Calculated properties

When Au2In3Pb in Pn-3m is calculated with r2SCAN, the D_calc is 10.45 g/cm3, the formation energy with respect to competing phases is 27 meV per atom, the cohesive energy is 3.04 eV atom⁻¹ and the DOS at EF is 0.39 per eV per atom.
We ran r²SCAN+rVV10 on Ra(PF6)2 in P-1 and found that its E_form is -3.18 eV atom⁻¹.
When LiSnSbSe3 in P3m1 is calculated with HSE06, the computed min. direct gap is 0.37 eV.
When plumbous iodide in C2/m is calculated with PBE, the E_form is -0.59 eV atom⁻¹. In experiments on PbI2 (CdI2 type, P-3m1), the formation enthalpy is -41.85 kcal/mol (298 K).
When In2TiTeO8 in P2 is calculated with r2SCAN, the D_calc is 6.30 g/cm3, the formation energy with respect to competing phases is 15 meV per atom and the cohesive energy is 4.88 eV atom⁻¹.
We ran r2SCAN on stannite CZGeSe in I-42m and found that its atomic volume is 21.8 Å^3/atom. When it is measured, the volume is 21.73 Å³/atom (diffraction).
We ran PBE on BaIr2P2 in I4/mmm and found that its atomic volume is 20.2 Å^3/atom. Measurements on it find a volume of 19.58 Å³/atom (diffraction).
We ran r2SCAN on BaReN2 in I-42d and found that its atomic volume is 16.8 Å^3/atom.
When GdZn2 in P6/mmm is calculated with PBE, the E_form is -0.39 eV atom⁻¹.
When ordered Hf0.5Ti0.5O2 in Cmmm is calculated with r2SCAN, the D_calc is 7.01 g/cm3, the formation energy with respect to competing phases is 63 meV per atom and the cohesive energy is 7.25 eV atom⁻¹. Measurements on Hf0.5Ti0.5O2 (Pbcn) find a density of 7.21 g/cm³.
When Li2Fe3SbO8 in Cc is calculated with r²SCAN+U, the computed band gap is 1.74 eV.
When Li3TeS3Br in R3m is calculated with HSE06, the computed min. direct gap is 3.10 eV.
When LiTa2C3 in C2/m is calculated with r2SCAN, the Fermi-level density of states projected onto carbon p orbitals is 0.289 per eV per atom of any kind.
We ran r2SCAN on Mn3Co2Rh4Ge3 in P-3m1 and found that its computed band gap is 0.00 eV.
We ran PBE on YCo4As3 in P4/mmm and found that its atomic volume is 14.8 Å^3/atom.
When Mn2NiZnAs2 in C2 is calculated with r2SCAN, the atomic volume is 15.4 Å^3/atom.
When LaNiGe in Pnma is calculated with r2SCAN, the D_calc is 7.67 g/cm3, the formation energy with respect to competing phases is 60 meV per atom, the cohesive energy is 4.86 eV atom⁻¹ and the DOS at EF is 0.67 per eV per atom.
When TbAuBi in P63mc is calculated with r2SCAN, the shear elastic modulus is 10 GPa and the Young's modulus (Y) is 29 GPa.
When LiNi2F5 in P-1 is calculated with PBE, the atomic volume is 11.2 Å^3/atom.
When YOsIrB2 in Fdd2 is calculated with r2SCAN, the shear elastic modulus is 56 GPa and the Young's modulus (Y) is 155 GPa.
When Nb3BeB5 in P-62m is calculated with PBE, the atomic volume is 9.5 Å^3/atom.
We ran PBE on Cs2ZrTe3 in Cmcm and found that its formation energy with respect to competing phases is -106 meV per atom.
When α-lithium metagallate in R-3m is calculated with PBE, the shear elastic modulus is 72.6 GPa and the Young's modulus (Y) is 182 GPa.
We ran r²SCAN+U on Rb7Mn2F11 in Cmmm and found that its computed band gap is 3.67 eV.
We ran HSE06 on Ba2MgBiSb in Pmc21 and found that its E_form is -0.97 eV atom⁻¹.
When Hg2HfI6 in R-3 is calculated with PBE, the magnetic moment per atom is 0.00 μ_B/atom.
When NaBa2CmTe4 in I4/mmm is calculated with r2SCAN, the site magnetic moment (max.) is 6.86 Bohr magnetons, the magnetisation μ0M is 0.00 T and the energy gain of the FM state over the most stable alternative spin configuration is -4 meV per magnetic atom.
When Li3Mn2SnAs in P4mm (start: HSE06) is calculated with DFT (HSE06), the HSE06 generalized Kohn–Sham gap underlying the G₀W₀ calculation is 0.38 eV.
When SrMg(CO3)2 in R-3 is calculated with DD-r²SCANH with spin-orbit coupling, the computed band gap is 9.71 eV.
We ran r²SCAN+rVV10 on boron fluoride oxide in P63/m and found that its E_form is -2.75 eV atom⁻¹. As measured, B3O3F3 (phase not stated) has a formation enthalpy of -2454 kJ/mol (298.15 K, solution calorimetry).
When FeBeB in Cmcm is calculated with r2SCAN, the B0 is 187 GPa.
We ran PBEsol+DMFT at 600 K, paramagnetic on CuMn2F6 in C2/m (double counting: following, kelvin: 600) and found that its largest long-lived local moment along one axis in paramagnetic DMFT is 4.9 Bohr magnetons and its maximum root-mean-square z component of the instantaneous local moment in DMFT is 4.92 Bohr magnetons.